Calculated properties

| Crystal | Space group | Case | Functional | Smallest direct quasiparticle gap from G0W0 on top of r2SCAN [eV] | Difference between the direct and fundamental band gaps (G0W0 from r2SCAN) [eV] | measured |
|---|---|---|---|---|---|---|
| orthorhombic KAcF$_4$ | Pmn2$_1$, #31 | - | G0W0@r2SCAN | 10.59 | 0.10 | - |
| Cd2GeSe4 | I-42m | - | G0W0@r2SCAN | 2.71 | 0.00 | - |
| cubic Cs$_2$RbYF$_6$ | Fm$\bar{3}$m, #225 | - | G0W0@r2SCAN | 10.39 | 0.00 | - |
| orthorhombic LiVN$_2$ | Pna2$_1$, #33 | start: r²SCAN | G0W0@r2SCAN | 2.65 | 0.39 | - |
| orthorhombic LuSCl | Pmmn, #59 | - | G0W0@r2SCAN | 4.66 | 0.00 | - |
| rhombohedral HfSeS | R3m, #160 | start: r²SCAN | G0W0@r2SCAN | 2.80 | 0.97 | - |
| monoclinic KLiBe$_2$F$_6$ | C2/c, #15 | start: r²SCAN | G0W0@r2SCAN | 12.84 | 0.00 | - |
| rhombohedral GaAsO$_3$ | R$\bar{3}$, #148 | start: r²SCAN | G0W0@r2SCAN | 6.15 | 0.19 | - |
| orthorhombic Ba$_2$ZnAs$_2$ | Ibam, #72 | - | G0W0@r2SCAN | 1.54 | 0.14 | - |
| orthorhombic Hg$_4$SeF$_2$ | Fmm2, #42 | start: r²SCAN | G0W0@r2SCAN | 2.04 | 0.10 | - |
| triclinic BaSiB$_2$O$_6$ | P1, #1 | start: r²SCAN | G0W0@r2SCAN | 8.96 | 0.12 | - |
| orthorhombic ZrSnSe$_3$ | Pnma, #62 | start: r²SCAN | G0W0@r2SCAN | 1.43 | 0.00 | band gap 1.07 eV (orthorhombic needle-like phase, powder, diffuse reflectance) |
| BaS3 | P-421m | start: r²SCAN | G0W0@r2SCAN | 3.06 | 0.03 | BaS3 (P-421m): optical gap 2.6 eV (give or take 0.1, at room temperature, from a Tauc plot of transmittance, on a polycrystalline film) |
| rhombohedral BeSiF$_6$ | R$\bar{3}$, #148 | - | G0W0@r2SCAN | 14.26 | 0.00 | - |
| Si3O5F2 | Ama2 | start: r²SCAN | G0W0@r2SCAN | 10.75 | 0.18 | - |
| tetragonal K$_3$BeH$_5$ | I4/mcm, #140 | start: r²SCAN | G0W0@r2SCAN | 6.90 | 0.00 | - |
| double perovskite Sr$_2$LuNbO$_6$ | - | - | G0W0@r2SCAN | 5.42 | 0.11 | - |
| monoclinic LiAuI$_4$ | P2$_1$/c, #14 | start: r²SCAN | G0W0@r2SCAN | 1.56 | 0.19 | - |
| antifluorite potassium hexachloroplatinate(IV) | - | start: r²SCAN | G0W0@r2SCAN | 4.16 | 0.00 | - |
| rhombohedral LaYN$_2$ | R$\bar{3}$m, #166 | - | G0W0@r2SCAN | 0.93 | 0.13 | - |
| tetragonal LiHgCl$_3$ | I$\bar{4}$m2, #119 | start: r²SCAN | G0W0@r2SCAN | 4.93 | 0.99 | - |
| triclinic LiHC$_2$O$_4$·H$_2$O | P1, #1 | - | G0W0@r2SCAN | 7.44 | 0.11 | - |
| NaNbSe2 | P63/mmc | - | G0W0@r2SCAN | 1.64 | 0.57 | - |
| triclinic MgSO$_4$·5H$_2$O | P$\bar{1}$, #2 | - | G0W0@r2SCAN | 9.46 | 0.07 | - |
| vacancy-ordered double perovskite rubidium hexaiodoplatinate | - | start: r²SCAN | G0W0@r2SCAN | 1.75 | 0.00 | band gap 1.33 eV (powder) |
| monoclinic KCl$_3$ (potassium trichloride) | P2/m, #10 | start: r²SCAN | G0W0@r2SCAN | 4.46 | 0.07 | - |
| rhombohedral CsCaCl$_3$ (cesium calcium chloride) | R$\bar{3}$c, #167 | - | G0W0@r2SCAN | 8.59 | 0.00 | - |
| palmierite-type strontium phosphate | - | - | G0W0@r2SCAN | 8.95 | 0.16 | - |
| hieratite (potassium fluorosilicate) | - | - | G0W0@r2SCAN | 12.97 | 0.00 | optical gap 9.6 eV (powder, 7.3 K, exciton peak in synchrotron VUV luminescence excitation spectrum) |
| tetragonal Li$_3$VS$_4$ | I$\bar{4}$2m, #121 | start: r²SCAN | G0W0@r2SCAN | 3.32 | 0.15 | - |
| Li3P | Fm-3m | start: r²SCAN | G0W0@r2SCAN | 4.62 | 1.91 | - |
| orthorhombic Ge$_2$AsP$_3$ | Pnma, #62 | start: r²SCAN | G0W0@r2SCAN | 1.93 | 0.04 | - |